DFT results

formula  symmetry  system  functional  remark  electron affinity [eV]  experiment
epsilon-InSe  P-6m2  sheet, 2 layers  PBEsol+D3(BJ)  -  4.50  InSe (layered, R3m): electron affinity = 4.45 eV (few layers)
Ge2 Si3 Sn1  P3m1  (11-20) face, slab thickness 8.1 Å, H-passivated  DFT-PBEsol  -  3.45  -
As1 Ga1  -  (110) face, 22.0 Å thin film  DFT-HSE06  -  3.80  electron affinity = 4.07 eV (single crystal, (110) face, photoelectric threshold minus gap)
ordered SnS₁.₅Se₀.₅  -  2D slab  DFT-PBEsol  -  5.29  -
Ge2 Sb2 Se5  P-3m1  2D slab, layer count 2  HSE06@PBE  -  4.55  -
ilmenite CdSnO₃  R-3  (11-20) face, 11.0 Å thin film  DFT-PBEsol  -  5.78  -
ZrSnS4  P2/m  sheet, 2 layers  HSE03  -  6.22  -
ordered W₀.₅Mo₀.₅O₃  Pmc2₁  2D slab, layer count 2  LAK  doubtful  8.35  -
MgZnCl4  P2/m  sheet, 1 layer  PBEsol+D3(BJ)  -  3.35  -
delafossite AgInO₂  -  (11-20) face, 9.9 Å thin film  vdW-DF-cx  -  4.63  -
In2 N1 P1  P3m1  (11-20) face, 7.6 Å thin film  DFT-PBE  -  4.44  -
ordered Ge₀.₅Sn₀.₅S₀.₅Te₀.₅  Amm2  2D slab, layer count 2  rev-vdW-DF2  doubtful  4.39  -
N2 O1 Si2  Cmc2₁  (010) face, 5.5 Å thin film  DFT-PBEsol  -  3.76  -
LaCuOSe  P4/nmm  (100) surface, 4.1 Å film  PBE+D3  -  2.86  -
ordered AlP₀.₂As₀.₈  R3m  (11-20) face, 8.0 Å thin film  DFT-HSE06  -  4.01  -
Ge5Sn  I-4m2  (100) surface, 6.2 Å film, hydrogen-capped  DFT-PBEsol  -  3.63  -
AgTlSe  Pnma  (010) surface, 9.4 Å film  HSE06@PBE  -  3.50  -
ordered In₀.₅Ga₀.₅P  P3m1  (11-20) face, 6.0 Å thin film  DFT-PBEsol  -  4.51  -
Si3Ge  Cc  (010) surface, 6.7 Å film, hydrogen-capped  DFT-PBEsol  -  3.70  -
Al1 As3 Ga1 In1  P3m1  (11-20) face, 4.1 Å thin film  DFT-r2SCAN  -  3.56  -
ordered Ba₀.₅Sr₀.₅O  P4/mmm  (110) face, 5.4 Å thin film  HSE06@PBE  -  1.09  -
InGaSeTe  R3m  sheet, 1 layer  PBEsol+D3(BJ)  doubtful  4.52  -
GaAl2N3  P3m1  (11-20) surface, 7.8 Å film  PBE+D3  -  3.43  -
As2 Ba1 Sr1 Zn1  P3m1  (11-20) face, 8.7 Å thin film  DFT (LDA)  -  2.70  -